DFT results

With MACE-MPA-0 (machine-learned potential), we obtain for the (001) surface of galena (PbS) [Fm-3m] (8.8 Å film) a surface energy of 0.25 J/m2.
With DFT (PBE), we obtain for a sheet of Pt4Se5STe2 (remark: doubtful: it includes the strain energy of another functional's geometry) an energy of formation of -0.31 eV/atom.
With DFT (r2SCAN), we obtain for alpha-NaHg (remark: doubtful: it includes the strain energy of another functional's geometry) an energy of formation of -0.25 eV/atom. Experiment gives NaHg (Cmcm) a formation enthalpy of -46.02 kJ/mol, or -0.2385 eV/atom (291 K, thermochemical data quoted from Bichowsky and Rossini).
Calculations on hexagonal Sc3CuS3Se2 [P-62m] with MACE-MPA-0 (machine-learned potential) yield a bulk modulus of 43 GPa.
Calculations on a sheet of LiC12 [P6/mmm] (1 layer) with PET-MAD-S 1.6 (machine-learned potential) (remark: doubtful: it includes the strain energy of another functional's geometry) yield a cleavage energy of 0.22 J/m2.
With PET-OMAD-S (machine-learned potential), we obtain for tetragonal Ir2AlGa [P4/mmm] a highest zone-centre vibration of the computed cell of 322.4 cm⁻¹.
With HSE03, we obtain for a nanosheet of monoclinic As2Se3 [C2/m] (thickness of 3 layers) (remark: doubtful: the step to a band edge, which was taken from another method's bands, may not hold here) a calculated band gap of 1.00 eV. In experiments on bulk As2Se3 (amorphous), the optical gap is 1.76 eV (Tauc plot).
With DFT (r2SCAN), we obtain for a niobium dopant on a zirconium site in monoclinic ZrTiN2 [C2/m] (doped with 25% niobium) a density of states within about 0.4 eV of the Fermi level of 0.379 states/eV per atom.
Calculations on trigonal In2AsP [P3m1] with hybrid DFT (HSE06) yield a calculated widest gap near the Fermi level of 0.967 eV and a calculated gap between filled and empty levels of 0.967 eV.
With PBE+D3(BJ), we obtain for a sheet of In2Ga4Se3S3 [Cm] (1 layer) an energy of formation of -0.54 eV/atom.
Calculations on a neutral vacancy on the vanadium sublattice in hexagonal CrVSe2Te2 [P-6m2] (periodic cell with 24 atoms) with DFT (LDA) (remark: doubtful) yield a density of states within about 0.4 eV of the Fermi level of 0.583 states/eV per atom.
With DFT (PBE), we obtain for monoclinic Ca2Be4As3P [Cm] a volume of 17.3 Å³/atom.
With DFT (r2SCAN), we obtain for CdTe(110) surface (t_film = 6.9 Å) a calculated smallest direct gap of 1.956 eV. Measurements on bulk CdTe (F-43m) find a band gap of 1.47 eV (direct).
With r2SCAN+D3(BJ), we obtain for a nanosheet of monoclinic WMoS2Se2 [Pm] (1-layer) a cleavage energy of 0.43 J/m2.
With rev-vdW-DF2, we obtain for a nanosheet of 1T-TiSe2 (thickness of 2 layers) a density of states within about 0.2 eV of the Fermi level of 0.312 states/eV per atom.
Calculations on monoclinic W2Te3S [Cm] with HSE06@PBE yield a calculated smallest direct gap of 1.367 eV.
With DFT (r2SCAN), we obtain for a neutral Si vacancy (6-fold site) in PtNi3Si4 [Amm2] (32-atom cell) a density of states within about 0.4 eV of the Fermi level of 0.195 states/eV per atom.
With DFT (PBE), we obtain for rhombohedral HfZrNi2Sn2(11-20) surface [R3m] (t_film = 6.5 Å) a surface energy of 1.85 J/m2.
With DFT (PBE), we obtain for the (110) surface of FeCo2Si [Fm-3m] (7.8 Å film) a density of states within about 0.2 eV of the Fermi level of 0.602 states/eV per atom, a spin polarisation near the Fermi level of -19.20 % and a largest spin moment on one atom of 2.907 μB.
With DFT (PBEsol), we obtain for tetragonal SrCu2Ge2(100) surface [I4/mmm] (t_film = 6.3 Å) a calculated band gap of 0.00 eV.
Calculations on a sheet of In2TeS with HSEsol (remark: doubtful) yield an electron affinity of 3.85 eV.
With DFT (PBEsol), we obtain for a neutral nitrogen interstitial in trigonal InAlN2 [P3m1] (periodic cell with 36 atoms) a largest shift of a host atom of 0.724 Å.
Calculations on rhombohedral Pb2SSe(11-20) surface [R-3m] (t_film = 4.3 Å) with DFT (PBE) yield a mean distance to the nearest neighbour of 2.763 Å, a distance between the film's outermost nuclei of 1.959 Å and a shortest distance between two atoms of 2.730 Å.
Calculations on monoclinic Cd2In2AlGaO8 [C2/m] with SevenNet-0 (machine-learned potential) yield a bulk modulus of 141 GPa.
With DFT (PBEsol), we obtain for NbSTe [R3m] (remark: doubtful: it includes the strain energy of another functional's geometry) an energy of formation of -0.78 eV/atom.
Calculations on tetragonal ScTaMnCo [P4mm] with DFT (PBEsol) yield a density of states within about 0.2 eV of the Fermi level of 0.469 states/eV per atom, a mean Fermi velocity of 2.692 10⁵ m/s, a shear modulus (Hill average) of 76.21 GPa, a Young's modulus (Hill average) of 199.8 GPa, an elastic constant C11 of 327.1 GPa and an elastic constant C12 of 128.8 GPa.
Calculations on rhombohedral InSbSeTe2 [R3m] with PET-OMAD-S+D3(BJ) (machine-learned potential) yield an elastic constant C44 of 22.14 GPa and a Poisson's ratio (Hill average) of 0.323.
Calculations on NaCl-type LaAs with revPBE (remark: doubtful) yield a density of states within about 0.2 eV of the Fermi level of 0.114 states/eV per atom.
With DFT (r2SCAN), we obtain for Cu substituting for Ni in Ni2B [I4/mcm] (1 in 16) a substitution energy of 0.53 eV.
With DFT (r2SCAN), we obtain for CrB-type NiB(001) surface (t_film = 8.9 Å) (remark: doubtful: it includes the strain energy of another functional's geometry) a surface energy of 2.66 J/m2.
Calculations on tetragonal BaCu2As2(100) surface [I4/mmm] (t_film = 6.3 Å) with rev-vdW-DF2 yield a work function of 4.00 eV.
With LAK, we obtain for a neutral Si-on-Pt antisite in BaPtSi3 [I4mm] (25-atom cell) a density of states within about 0.4 eV of the Fermi level of 0.248 states/eV per atom.